{"compound": "orthorhombic FeAl3O6", "space_group": "#33", "method": "r²SCAN+U", "highest magnetic moment on any atom [μ_B]": 3.85, "saturation magnetic polarisation Js [T]": 0.00, "magnetic energy difference ΔE = E_other − EFM (lowest-energy other order) [meV per magnetic atom]": -50}
{"compound": "orthorhombic V2Pt3", "space_group": "#65", "method": "r²SCAN+D4", "net magnetization [μB per atom]": 0.4}
{"compound": "tetragonal Rb4OI2", "space_group": "#139", "method": "HSE06", "calculated Eg [eV]": 2.0}
{"compound": "CaLaNi8C2", "space_group": "P6/mmm", "method": "r2SCAN", "heat of formation [eV per atom]": -0.2}
{"compound": "monoclinic LaThTeBr5", "space_group": "#6", "method": "rev-vdW-DF2", "heat of formation [eV per atom]": -1.8}
{"compound": "AgNiPdF5", "space_group": "Pm", "method": "r²SCAN+U", "highest magnetic moment on any atom [μ_B]": 1.72, "saturation magnetic polarisation Js [T]": 0.00, "magnetic energy difference ΔE = E_other − EFM (lowest-energy other order) [meV per magnetic atom]": -79}
{"compound": "cubic magnesium thiochromite", "space_group": "#227", "method": "r²SCAN+rVV10", "heat of formation [eV per atom]": -1.3}
{"compound": "monoclinic Ag2ZnSiS4", "space_group": "#7", "method": "PBE", "heat of formation [eV per atom]": -0.5}
{"compound": "Mg2Mn3Pt5", "space_group": "P4/m", "method": "r2SCAN", "highest magnetic moment on any atom [μ_B]": 4.06, "saturation magnetic polarisation Js [T]": 0.00, "modulus of the electron spin polarization P(EF) [%]": 0.0, "magnetic energy difference ΔE = E_other − EFM (lowest-energy other order) [meV per magnetic atom]": -136.9}
{"compound": "ZnHfN2", "space_group": "P3m1", "method": "r²SCAN+rVV10", "cell volume per atom [Å³ per atom]": 12}
{"compound": "K3HgCl3", "space_group": "Pm-3m", "method": "r²SCAN+rVV10", "calculated Eg [eV]": 2.9}
{"compound": "monoclinic LuZrNS2", "space_group": "#14", "system": "compare: mixture", "method": "PBE against the same mixture", "PBE energy relative to the mixture of competing phases [meV per atom]": 86}
{"compound": "tetragonal BeGa2Se4", "space_group": "#82", "method": "rev-vdW-DF2", "heat of formation [eV per atom]": -0.6}
{"compound": "zircon-type scandium vanadate", "method": "DD-r²SCANH", "calculated Eg [eV]": 4.9, "measured": "optical gap = 3.49 eV (77 K, lowest band of the luminescence excitation spectrum)"}
{"compound": "MnVO3", "space_group": "Cc", "method": "r2SCAN", "cell volume per atom [Å³ per atom]": 10}
{"compound": "cubic sodium oxide", "space_group": "#225", "method": "r²SCAN+rVV10", "calculated Eg [eV]": 2.6}
{"compound": "alpha-cobalt metavanadate", "method": "r2SCAN", "density ρ [g/cm3]": 4.23, "E_coh [eV per atom]": 5.70}
{"compound": "triclinic K4PbO4", "space_group": "#2", "method": "r2SCAN", "cell volume per atom [Å³ per atom]": 21, "measured": "volume = 20.79 Å³/atom (diffraction)"}
{"compound": "rhombohedral K4BeP2", "space_group": "#166", "method": "HSEsol", "cell volume per atom [Å³ per atom]": 31, "measured": "volume = 32.36 Å³/atom (diffraction)"}
{"compound": "RhBi2", "space_group": "Pa-3", "method": "r2SCAN", "density ρ [g/cm3]": 11.67, "E_hull (compound itself excluded from the hull) [meV per atom]": 106, "E_coh [eV per atom]": 3.45, "density of states at the Fermi level [per eV per atom]": 0.83, "measured": "RhBi2 (α, P21/c): density = 12.06 g/cm³ (powder, 293 K, annealed at 250 C, immersion in CCl4)"}
{"compound": "tetragonal HgZrF6", "space_group": "#141", "method": "r2SCAN", "heat of formation [eV per atom]": -3.1}
{"compound": "tetragonal Mn2Fe2CoAl2", "space_group": "#139", "method": "r2SCAN", "highest magnetic moment on any atom [μ_B]": 3.68, "saturation magnetic polarisation Js [T]": 0.00, "modulus of the electron spin polarization P(EF) [%]": 0.0, "magnetic energy difference ΔE = E_other − EFM (lowest-energy other order) [meV per magnetic atom]": -96}
{"compound": "orthorhombic Ni4GeSi", "space_group": "#26", "method": "r2SCAN", "bulk modulus K [GPa]": 197}
{"compound": "rhombohedral PbSnTe2", "space_group": "#166", "method": "r²SCAN+rVV10", "net magnetization [μB per atom]": 0.0}